First-principles data

Calculations on C [Fd-3m] with PBE0 yield a calculated largest gap near E_F of 6.036 eV and a calculated energy separation between the highest filled and lowest empty states of 6.036 eV. In the lab, it shows a band gap of 5.5 eV (diamond). Calculations on a neutral selenium vacancy (VSe) (site 2 of 3) in Sb₄SSe₃I₄ [Pm, No. 6] (24-atom supercell) with HSE06@PBE yield a calculated largest gap near E_F of 1.812 eV and a calculated energy separation between the highest filled and lowest empty states of 1.812 eV. Calculations on HfTiSi₂O₈ [I-4m2, No. 119] with mBJ yield a calculated largest gap near E_F of 3.362 eV and a calculated energy separation between the highest filled and lowest empty states of 3.362 eV. Calculations on Ge₃Si₇ [Cm, No. 8] with PW91 yield a calculated largest gap near E_F of 0.407 eV and a calculated energy separation between the highest filled and lowest empty states of 0.407 eV. Experimentally, Si0.70Ge0.30 (alloy, amorphous) has an optical gap of 1.5 eV (film, hydrogenated amorphous alloy). With LDA+U, we obtain for a neutral nickel vacancy (VNi) in rutile NiF₂ [P4₂/mnm, No. 136] (24-atom supercell) (remark: doubtful: the moment doesn't fit the electron count, so bands are partly filled on this k-mesh) a calculated largest gap near E_F of 2.670 eV and a calculated energy separation between the highest filled and lowest empty states of 0.000 eV. Experimentally, undoped NiF2 (P42/mnm) has a band gap of 9.0 eV. Calculations on a neutral cadmium vacancy (VCd) (next to 4 S) in HgCd₃S₃Se [P3m1, No. 156] (32-atom supercell) with HSE (remark: doubtful: the moment doesn't fit the electron count, so bands are partly filled on this k-mesh) yield a calculated largest gap near E_F of 1.217 eV, a calculated energy separation between the highest filled and lowest empty states of 0.000 eV, a M_tot per cell of 1 μB and a largest atomic spin magnetic moment of 0.219 μB. Calculations on a neutral boron vacancy (VB) (next to 5 B and 1 P) in B₆P [R-3m, No. 166] (28-atom supercell) with GGA-PBEsol yield a calculated largest gap near E_F of 0.658 eV and a calculated energy separation between the highest filled and lowest empty states of 0.000 eV. In experiments on undoped B6P (R-3m), the band gap is 3.3 eV (300 K, indirect). With HSE06@PBE, we obtain for KI [Fm-3m] a calculated largest gap near E_F of 4.837 eV and a calculated energy separation between the highest filled and lowest empty states of 4.837 eV. In experiments on KI (Fm-3m), the band gap is 6.2 eV (rocksalt). With HSE, we obtain for ScInN₂ (scandium indium nitride) [R-3m, No. 166] (biaxial ε_∥ = -2% in (0001) ∥ {111}_cubic) a calculated largest gap near E_F of 2.933 eV and a calculated energy separation between the highest filled and lowest empty states of 2.933 eV. Calculations on SiC [P3m1, No. 156] with PBE+D3(BJ) yield a calculated largest gap near E_F of 1.736 eV and a calculated energy separation between the highest filled and lowest empty states of 1.736 eV. In experiments on SiC (6H, P63mc), the band gap is 3.0 eV (indirect). With WC, we obtain for La substituting for Ca in cotunnite-type CaH2 [Pnma] (1 in 8) a calculated largest gap near E_F of 2.353 eV and a calculated energy separation between the highest filled and lowest empty states of 0.000 eV. Calculations on Al₄B₂₄CN₂₇ [P1, No. 1] with HSE (remark: doubtful) yield a calculated largest gap near E_F of 2.507 eV. With r²SCAN, we obtain for a neutral Cl vacancy in Ca3AsCl3 [Pm-3m] (28-atom cell) a calculated largest gap near E_F of 1.244 eV and a calculated energy separation between the highest filled and lowest empty states of 0.823 eV. With HSE, we obtain for the neutral copper interstitial (Cuᵢ) in TiSnS₂Se₂ [P3m1, No. 156] (24-atom supercell) a calculated largest gap near E_F of 0.637 eV and a calculated energy separation between the highest filled and lowest empty states of 0.000 eV. With HSE, we obtain for a neutral hafnium-on-titanium antisite defect (HfTi) in a sheet of HfTiS₄ (hafnium titanium sulfide) (36-atom supercell) a calculated largest gap near E_F of 1.334 eV and a calculated energy separation between the highest filled and lowest empty states of 1.334 eV. With HSE, we obtain for a carbon atom occupying a phosphorus lattice site (CP) in Li₄PH [C2/c, No. 15] (1 of 4 replaced) (remark: doubtful) a calculated largest gap near E_F of 1.189 eV. Calculations on YSc2N3 [C2/c] with mBJ yield a calculated largest gap near E_F of 1.016 eV and a calculated energy separation between the highest filled and lowest empty states of 1.016 eV. Calculations on Zr substituting for Bi (site 2 of 2) in PbBi2SnO6 [R3] (1 in 8) with LDA yield a calculated largest gap near E_F of 2.073 eV and a calculated energy separation between the highest filled and lowest empty states of 0.000 eV. Calculations on In₂Ga₃AlN₆ (indium gallium aluminum nitride) [P3m1, No. 156] with LDA yield a calculated largest gap near E_F of 0.827 eV and a calculated energy separation between the highest filled and lowest empty states of 0.827 eV. With PBEsol0, we obtain for an antimony atom occupying a sulfur lattice site (SbS) (next to 2 Cd and 2 Hg) in Cd₂HgS₃ (cadmium mercury sulfide) [Cm, No. 8] (1 of 15 replaced) (remark: doubtful) a calculated largest gap near E_F of 1.102 eV and a M_tot per cell of 1 μB. With HSE06@PBE, we obtain for MgZnRh₄O₈ (magnesium zinc rhodium oxide) [F-43m, No. 216] a calculated largest gap near E_F of 2.547 eV and a calculated energy separation between the highest filled and lowest empty states of 2.547 eV. Calculations on GeSi₃ [P2₁/m, No. 11] with GGA-PBE yield a calculated largest gap near E_F of 0.336 eV and a calculated energy separation between the highest filled and lowest empty states of 0.336 eV. With GGA-PBEsol, we obtain for a silver atom occupying a cadmium lattice site (AgCd) in CdAl₂HfO₆ (cadmium aluminum hafnium oxide) [P-3m1, No. 164] (1 of 4 replaced) a calculated largest gap near E_F of 0.772 eV and a calculated energy separation between the highest filled and lowest empty states of 0.000 eV. With GFN1-xTB (tight binding), we obtain for a neutral selenium vacancy (VSe) (site 1 of 2) in W₂MoS₄Se₂ [P3m1, No. 156] (36-atom supercell) a calculated largest gap near E_F of 0.279 eV and a calculated energy separation between the highest filled and lowest empty states of 0.279 eV.